Simulation summary

With DFT (PBEsol), we obtain for Ca3AsSb [Pm-3m] (-1.2% [110] uniaxial strain) a volume of 31.7 Å³ per atom.

Calculations on In2PAs [P3m1] with DFT (PBEsol) yield a volume of 26.8 Å³ per atom.

Calculations on AlInP2 [F-43m] with SevenNet-l3i5 (machine-learned potential) yield a volume of 23.5 Å³ per atom.

With PET-OMat-S (machine-learned potential), we obtain for rhombohedral Cr2Se3 [R-3] a volume of 20.6 Å³ per atom. Experimentally, it has a volume of 19.49 Å³/atom (diffraction).

With DFT (PBE), we obtain for Al5PAs2Sb2 [R3m] a volume of 25.7 Å³ per atom.

Calculations on Ge4SSe3 [Pm] with rev-vdW-DF2 yield a volume of 22.9 Å³ per atom.

With DFT (PBEsol), we obtain for ZnSiN2 [R3m] (biaxially strained by -2.4% in the (0001) plane) a volume of 10.1 Å³ per atom.

With PET-OMat-S+D3(BJ) (machine-learned potential), we obtain for Hf2SrBaO6 [P4/mmm] (biaxially strained by +0.8% in the (110) plane) a volume of 14.4 Å³ per atom.

Calculations on TaGaSi [P3212] with PET-OMat-S (machine-learned potential) yield a volume of 15.7 Å³ per atom.

Calculations on InAuPdCo [F-43m] (at p = 4 GPa) with DFT (PBEsol) yield a volume of 15.2 Å³ per atom.

Calculations on In2Ga2NAs3 [Pm] (+0.5% biaxial strain in the (100) plane) with DFT (PBE) yield a volume of 23.0 Å³ per atom.

Calculations on Ga6Na3K [I4mm] (biaxially strained by +3% in the (001) plane) with DFT-LDA yield a volume of 24.0 Å³ per atom.

With PET-OMat-S (machine-learned potential), we obtain for BiPbSbTe4 [I-4m2] (at p = 2 GPa) a volume of 34.8 Å³ per atom.

With PBEsol+D3, we obtain for BiSbTe3 [P3m1] (at p = 1 GPa) a volume of 31.7 Å³ per atom.

Calculations on Al2GaAs2Sb [P3m1] with PET-OMat-S (machine-learned potential) yield a volume of 25.8 Å³ per atom.

Calculations on benitoite-type TiBaSi3O9 (biaxially strained by -0.5% in the (10-10) plane) with PET-OMat-S (machine-learned potential) yield a volume of 13.8 Å³ per atom. As measured, unstrained TiBaSi3O9 (P-6c2) has a volume of 13.31 Å³/atom (diffraction).

Calculations on V4GeSn3 [Cm] with MACE-MPA-0 (machine-learned potential) yield a volume of 19.5 Å³ per atom.

Calculations on CsCl-type ZnY with DFT (PBEsol) yield a volume of 21.8 Å³ per atom. When it is measured, the volume is 22.56 Å³/atom (diffraction).

Calculations on WSSe [R3m] with optB88-vdW yield a volume of 19.8 Å³ per atom.

With rSCAN, we obtain for Ga4PAsSb2 [P3m1] a volume of 25.2 Å³ per atom.

With DFT (PBEsol), we obtain for Li4Br3Cl [Pm-3m] a volume of 19.0 Å³ per atom.

With DFT (PBE), we obtain for TiHf3O8 [I-42m] a volume of 11.2 Å³ per atom.

Calculations on TiZrO4 [I-4m2] (biaxially strained by -1% in the (001) plane) with rigid-ion Morse (force field) yield a volume of 12.8 Å³ per atom.

With DFT (PBEsol), we obtain for AlInO3 [R-3c] a volume of 9.9 Å³ per atom.